DFT results

Task: estimate the CHGNet 0.3.0 (machine-learned potential) result for trigonal Br6MgPbSn in No. 149 (under 4 GPa) (remark: doubtful: it relaxed to a cell whose proportions differ from the given one's by over 8%).
Answer: volume 28.8 Å³/atom

Q: What does MEAM (force field) give for tetragonal Co7Fe8Ni in No. 123 (biaxially strained by -1% in the (001) plane)?
A: The volume is 11.6 Å³/atom.

Q: What does PBE give for rhombohedral N5Nb3Ru2 in No. 166?
A: The volume is 10.4 Å³/atom.

Experiment gives AsTb (Fm-3m) a volume of 24.73 Å³/atom (diffraction).
Task: estimate the PBE result for tetragonal AsTb in No. 139.
Answer: volume 25.3 Å³/atom